- Tc7CN2 (P-6m2): r²SCAN energy of formation -0.2 eV per atom
- Cs3BiTe3 (P213): r2SCAN+rVV10 energy of formation -1.0 eV per atom
- gadolinium molybdate (Gd2Mo3O12) (P2_13): r²SCAN energy of formation -2.7 eV per atom
- CaTaN2 (R-3m): r²SCAN energy of formation -1.4 eV per atom [experiment: formation enthalpy = -643.7 kJ/mol (powder, high-temperature oxide melt drop solution calorimetry)]